When SrO2 (I4/mmm) is measured, the volume is 13.76 Å³/atom (diffraction). With GGA-PBE, we obtain for SrO2 [I4/mmm] a V/N of 14.5 Å³ per atom.

With r2SCAN+rVV10, we obtain for Hg2SSe [Cm] a V/N of 27.5 Å³ per atom.

Calculations on Zr10AlCd6Sn [P-31m] with SevenNet-l3i5 (machine-learned potential) yield a V/N of 22.0 Å³ per atom.

Calculations on SnC [P3m1] with GGA-PBE yield a V/N of 16.9 Å³ per atom.

Calculations on RuGe [Pm-3m] with PET-OMat-S (machine-learned potential) yield a V/N of 14.0 Å³ per atom.

Calculations on Ti2W5 [Fmmm] (+0.75% axial strain in the [001] direction) with GGA-PBEsol yield a V/N of 15.7 Å³ per atom.

With MACE-MPA-0 (machine-learned potential), we obtain for ZrWSn2Se4S4 [C2/m] a V/N of 25.2 Å³ per atom.

With PET-OMAD-S (machine-learned potential), we obtain for Ta3NbO10 [Pmm2] (ε_biax = -1% in the (100) plane) a V/N of 12.2 Å³ per atom.

Calculations on ScAl2BN4 [Pm] with GGA-PBE yield a V/N of 10.3 Å³ per atom.

With GGA-PBE, we obtain for SnGeSi4N8 [Pm] a V/N of 11.9 Å³ per atom.

Calculations on CdHgSe2 [P-4m2] (ε_biax = -1.5% in the (001) plane) with DFT-LDA yield a V/N of 28.1 Å³ per atom.

When Cu (Fm-3m) is measured, the volume is 11.81 Å³/atom (diffraction). Calculations on Cu [Im-3m] with GFN1-xTB (tight binding) yield a V/N of 14.1 Å³ per atom.

Calculations on YAgOS [I-4m2] with GGA-PBE yield a V/N of 18.3 Å³ per atom.

With GGA-PBE, we obtain for InBSb2 [P-4m2] (ε_biax = -2% in the (001) plane) a V/N of 25.8 Å³ per atom.

With GGA-PBEsol, we obtain for CdZnW2O8 [P2] (+2.4% uniaxial strain along [100]) a V/N of 11.9 Å³ per atom.

Calculations on NaLuTi2O6 [Amm2] (at 2.5 gigapascals) with GGA-PBE yield a V/N of 11.6 Å³ per atom.

Calculations on LuYO3 [P3m1] with GGA-PBEsol yield a V/N of 12.7 Å³ per atom.

Calculations on GaAl5As6 [Pmm2] with GFN1-xTB (tight binding) yield a V/N of 22.0 Å³ per atom.

Calculations on ScGa2AlO6 [Cm] (ε_biax = -1.5% in the (100) plane) with GGA-PBE yield a V/N of 10.6 Å³ per atom.

Measurements on unstrained SiO2 (P3121) find a volume of 12.56 Å³/atom (diffraction). With revTPSS, we obtain for α-quartz SiO2 [P3221] (-3% biaxial strain in the (0001) plane) a V/N of 12.5 Å³ per atom.

With PBEsol+D3, we obtain for Ga3P2As [Imm2] a V/N of 21.0 Å³ per atom.

Calculations on In4Al2NSb5 [P3m1] with r²SCAN yield a V/N of 30.0 Å³ per atom.

With GGA-PBEsol, we obtain for MnFeNi6 [P4/mmm] (ε_biax = +0.5% in the (100) plane) a V/N of 10.8 Å³ per atom.

Calculations on elpasolite Cs2NaLaCl6 [Fm-3m] with CHGNet 0.3.0+D3(BJ) (machine-learned potential) yield a V/N of 33.1 Å³ per atom.

With GGA-PBEsol, we obtain for MgCdHgO3 [Cmc2_1] a V/N of 15.1 Å³ per atom.

Calculations on ZrSnSe4 [P2/m] (at 4 gigapascals) with DFT-LDA yield a V/N of 22.8 Å³ per atom.

With GGA-PBEsol, we obtain for Hf6CN3 [Pm] (+1.5% biaxial strain in the (100) plane) a V/N of 14.1 Å³ per atom.

Calculations on Zr4CAs4 [I4/mmm] (ε_biax = -1.2% in the (001) plane) with PET-OMat-S (machine-learned potential) yield a V/N of 26.2 Å³ per atom.

Calculations on ScIn2GaN4 [Cmmm] (+0.75% uniaxial strain along [001]) with GGA-PBE yield a V/N of 12.0 Å³ per atom.

With PBE+D3(BJ), we obtain for Bi2Sb2SeTe5 [R3m] a V/N of 31.6 Å³ per atom.

Calculations on pyrochlore Pb2Ta2O7 [Fd-3m] with PET-MAD-S 1.6 (machine-learned potential) yield a V/N of 14.0 Å³ per atom.

Calculations on Re3Co5 [Pmm2] (-2.4% biaxial strain in the (010) plane) with PET-OMat-S (machine-learned potential) yield a V/N of 12.1 Å³ per atom.